Simulation summary

ScYN2 in Pmmn by DFT (PBEsol) → lowest q = 0 optical phonon frequency ν_opt (minus sign if imaginary) 134.8 cm^-1
InAl3Sb2As2 in R3m by r2SCAN meta-GGA → lowest q = 0 optical phonon frequency ν_opt (minus sign if imaginary) 40.82 cm^-1
CaAu5 in F-43m by DFT-LDA → E_f -0.42 eV per atom
CaReF6 in R-3 by SevenNet-0+D3(BJ) (machine-learned potential) → E_f -2.70 eV per atom
AlB2P3 in P3m1 by DFT-LDA → volume per atom 13.9 Å³ per atom
Ru2Ge3 in P-4c2, at 3 GPa by PET-MAD-S 1.6 (machine-learned potential) → volume per atom 15.0 Å³ per atom; vs measured: Ru2Ge3 (P-4c2) at ambient pressure: volume = 14.76 Å³/atom (diffraction)
Cu2HgGeSTe2Se in Cm by DFT (PBEsol) → elastic-constant Debye temperature TD 212.0 K
BaZnSi in P-6m2 by r2SCAN+D3(BJ) → volume per atom 26.2 Å³ per atom; vs measured: BaZnSi (P63/mmc): volume = 26.90 Å³/atom (diffraction)
Cu3AgCl4 in I-42m, under biaxial strain of -1.6% in the (001) plane by evGW@r2SCAN → computed lowest direct band-gap energy E_dir 2.177 eV
ordered Mg0.25Zn0.5Cd0.25Te in Pm by r2SCAN meta-GGA → volume per atom 31.4 Å³ per atom
Ca2Al2Se5 in P-3m1 by TM (remark: doubtful: it includes the strain energy of another functional's geometry) → E_f -1.31 eV per atom
PtAu5 in Cmmm by DFT (PBEsol) → mean density of states in a window of roughly ±0.2 eV centred on EF 0.324 states/eV per atom